r2SCAN+SOC gives FeIO₆Rb (P312) (P = 5 GPa) a magnetic moment per atom of 0.22 Bohr magnetons per atom.
PET-OMat-S (machine-learned potential) gives Br₃CsMn (P6₃/mmc) ((0001) in-plane biaxial strain of +1%) (remark: not the ground state) an atomic volume of 35.7 Å3/atom. In the lab, unstrained Br3CsMn (P63/mmc) shows a volume of 32.76 Å³/atom (diffraction).
PET-MAD-S 1.6 (machine-learned potential) gives AgLa₅Se₈ (I4̄) an atomic volume of 26.8 Å3/atom.
optB86b-vdW gives FeLiNbSn (F4̄3m) an atomic volume of 14.4 Å3/atom.